{"compound": "SrHfO3-based perovskite alloy with 1 Ga on the Hf sublattice and 1 F on the O sublattice per 8 formula units", "system": "lowest-energy config. found, stress σ = 0, s.g. P1", "method": "HSE06 on r²SCAN+rVV10 geometries", "remark": "not checked against measurements", "calculated band gap [eV]": 5.81}
{"compound": "zinc blende GaN with Hf on 12.5% of the cation sites and compensating vacancies on 4.17% of the cation sites", "system": "stress-free, one quasi-random Ga40Hf6N48 cell", "method": "HSE06 on r²SCAN+rVV10 geometries", "remark": "this method missed its lab check", "calculated band gap (counting any defect levels) [eV]": 2.55}
{"compound": "4L-MoSe2 in the AbA-BcB-AbA-BcB configuration", "system": "bottom-up stacking notation, uppercase anions", "method": "HSE06 on r²SCAN+rVV10 geometries", "remark": "not checked against measurements", "calculated band gap [eV]": 1.55}
{"compound": "antipolar orthorhombic Pbca Hf0.5Zr0.5O2 with a scandium cation fraction of 6.25% and a compensating oxygen-vacancy concentration of 1.56% of O sites", "system": "in-plane lattice fixed to the polar phase's (001) plane at -1% biaxial strain, most stable orientation of this phase, one Hf15Zr15Sc2O63 special quasirandom structure", "method": "r²SCAN+rVV10", "remark": "not checked against measurements", "calculated band gap (counting any defect levels) [eV]": 3.96}
{"compound": "wurtzite GaN with substitutional Be on 6.25% of cations, charge-compensated by N vacancies on 2.08% of the N sublattice", "system": "unstressed, one Ga45Be3N47 SQS, +P to −P along the lowest unconstrained path located, 48 f.u. switched", "method": "HSE06 on r²SCAN+rVV10 geometries", "calculated band gap (at the transition state) [eV]": 1.89}
{"compound": "monoclinic (P21/c) HfO2 with La on 12.5% of the cation sites, Ce on 6.25% of the cation sites and compensating vacancies on 3.12% of the O sites", "system": "stress-free, one quasi-random Hf26La4Ce2O62 cell", "method": "HSE06 hybrid DFT", "remark": "not checked against measurements", "calculated band gap (counting any defect levels) [eV]": 3.75}
{"compound": "orthorhombic perovskite terbium scandate", "method": "DD-PBE0 on r²SCAN+rVV10 geometries", "remark": "4f levels left out", "calculated band gap [eV]": 6.68, "measured": "TbScO3 (Pnma): optical gap 5.61 eV (extrapolated as a direct edge, at an unstated temperature, by spectroscopic ellipsometry, on a film)"}
{"compound": "t-phase HfO2 (space group P42/nmc) with 6.25 cation% Ti", "system": "in-plane lattice fixed to the polar phase's (111) plane at -2% biaxial strain, most stable orientation of this phase, one Hf30Ti2O64 special quasirandom structure", "method": "HSE06 on r²SCAN+rVV10 geometries", "remark": "not checked against measurements; the tetragonal cell is distorted, and is tetragonal only on average", "calculated band gap (counting any defect levels) [eV]": 5.02}
{"compound": "antipolar orthorhombic (Pbca) Hf0.5Zr0.5O2 with Al on 6.25% of the cation sites, Sc on 6.25% of the cation sites and compensating vacancies on 3.12% of the O sites", "system": "stress-free, one quasi-random Hf14Zr14Al2Sc2O62 cell", "method": "HSE06 on r²SCAN+rVV10 geometries", "remark": "not checked against measurements", "calculated band gap (counting any defect levels) [eV]": 5.26}
{"compound": "monoclinic (P21/c) Hf0.5Zr0.5O2 with Ti on 18.8% of the cation sites", "system": "stress-free, one quasi-random Hf13Zr13Ti6O64 cell", "method": "DFT-LDA", "remark": "not checked against measurements", "calculated band gap (counting any defect levels) [eV]": 2.91}
{"compound": "Zn-Ti co-doped wurtzite Al0.75Sc0.25N with 8.33% Zn and 8.33% Ti on the cation sites", "system": "relaxed lattice parameters and positions (zero stress), one Al28Sc12Ti4Zn4N48 SQS, no configurational averaging", "method": "HSE06 hybrid DFT", "remark": "this method missed its lab check", "calculated band gap (counting any defect levels) [eV]": 2.97}
{"compound": "wurtzite-structure ZnO with 25% of its cation sites occupied by Be", "system": "(0001) growth plane, +2% biaxial strain, disorder represented by a single quasi-random Zn36Be12O48 supercell", "method": "HSE06 on r²SCAN+rVV10 geometries", "remark": "this method missed its lab check", "calculated band gap (counting any defect levels) [eV]": 3.40}
{"compound": "wurtzite-phase bulk Ga0.67Sc0.33N", "system": "ordered alloy with zigzag chains of the rarer cation, stress-free", "method": "HSE06 on r²SCAN+rVV10 geometries", "remark": "not checked against measurements", "calculated band gap [eV]": 4.32}
{"compound": "Si-doped polar orthorhombic (Pca2_1) ZrO2 with Si on 6.25% of the cation sites and uncompensated vacancies on 1.56% of the O sites", "system": "relaxed lattice parameters and positions (zero stress), one Zr30Si2O63 SQS, no configurational averaging", "method": "HSE06 on r²SCAN+rVV10 geometries", "remark": "not checked against measurements", "calculated band gap (counting any defect levels) [eV]": 2.09}
{"compound": "monoclinic HfO2, space group P21/c, with Ti substituted on 18.8% of the cation sublattice", "system": "relaxed lattice parameters and positions (zero stress), one Hf26Ti6O64 SQS, no configurational averaging", "method": "HSE06 hybrid DFT", "remark": "not checked against measurements", "calculated band gap (counting any defect levels) [eV]": 4.69}
{"compound": "rutile TiO2 with 2 Ti replaced by Al and 1 oxygen vacancy in a supercell of 16 formula units", "system": "lowest-energy arrangement considered, +2% biaxial epitaxial strain, (110) film, space group Cm, No. 8", "method": "HSE06 on r²SCAN+rVV10 geometries", "remark": "not checked against measurements; the rutile cell can't hold a distortion that may lower it; for one orientation of the dopants", "calculated band gap [eV]": 3.51}